{"formula": "PbCd2Hg2Se5", "sg": "No. 1", "case": "neutral vacant selenium site (next to 1 Cd, 1 Hg and 2 Pb), 30-atom cell", "xc": "HSE", "calculated largest energy gap near the Fermi level [eV]": 0.890, "calculated HOMO-LUMO gap [eV]": 0.890}
{"formula": "CaIn2PbBr6", "sg": "No. 146", "case": "neutral bromine on the indium site (site 2 of 2), 30-atom cell", "xc": "Hartree-Fock", "remark": "doubtful", "calculated largest energy gap near the Fermi level [eV]": 7.279}
{"formula": "MgAl2O4", "sg": "Cmcm", "case": "Ag substituting for Mg, 1 in 10", "xc": "GW (G0W0 from r2SCAN)", "calculated largest energy gap near the Fermi level [eV]": 3.537, "calculated HOMO-LUMO gap [eV]": 3.257}
{"formula": "Mg2CdZn3Te6", "sg": "P1", "case": "neutral Te vacancy (site 6 of 6), 24-atom cell", "xc": "N12-SX", "calculated largest energy gap near the Fermi level [eV]": 2.186, "calculated HOMO-LUMO gap [eV]": 2.186}
{"formula": "La2YScO6", "sg": "No. 6", "xc": "HSE", "calculated largest energy gap near the Fermi level [eV]": 5.295, "calculated HOMO-LUMO gap [eV]": 5.295}
{"formula": "Sn5O6", "sg": "No. 14", "case": "fluorine replacing oxygen (site 2 of 3), 1 in 24", "xc": "DD-RSH-CAM", "remark": "doubtful: the run may have ended in a false, metastable or unconverged electronic or spin state", "calculated largest energy gap near the Fermi level [eV]": 1.103, "calculated HOMO-LUMO gap [eV]": 0.000, "net μ_spin per cell [μB]": 0.500, "highest spin magnetic moment among all atomic sites [μB]": 0.039}
{"formula": "ScVO4", "sg": "No. 15", "case": "yttrium replacing scandium, 1 in 4", "xc": "DD-RSH-CAM", "calculated largest energy gap near the Fermi level [eV]": 4.906, "calculated HOMO-LUMO gap [eV]": 4.906, "observed": "undoped ScVO4 (I41/amd): optical gap = 3.49 eV (77 K, lowest band of the luminescence excitation spectrum)"}
{"formula": "RbCrCl3", "sg": "No. 15", "case": "iron replacing chromium (site 2 of 2), 1 in 8", "xc": "r²SCAN", "remark": "not the ground state", "calculated largest energy gap near the Fermi level [eV]": 0.743, "calculated HOMO-LUMO gap [eV]": 0.743}